Calculated properties

1. O3-NaCoO2 (R-3m), +3% uniaxial strain along [1-100]: WC elastic strain energy 6.967 meV atom⁻¹, uniaxial stress (+ tensile, − compressive) 8.006 GPa
2. AlGe2TaO6 (Fm-3m), at p = 2 GPa: DFT-LDA V/N 10.9 A^3/atom
3. Sn4SSeTe2 (Pm): r2SCAN+rVV10 theoretical band-gap energy 0.74 eV
4. MoSeS (P-3m1): HSE06@PBE theoretical band-gap energy 1.06 eV; vs measured: MoSeS (P3m1): optical gap = 1.78 eV (film, 1 layer, 0 K, photoluminescence of the neutral exciton)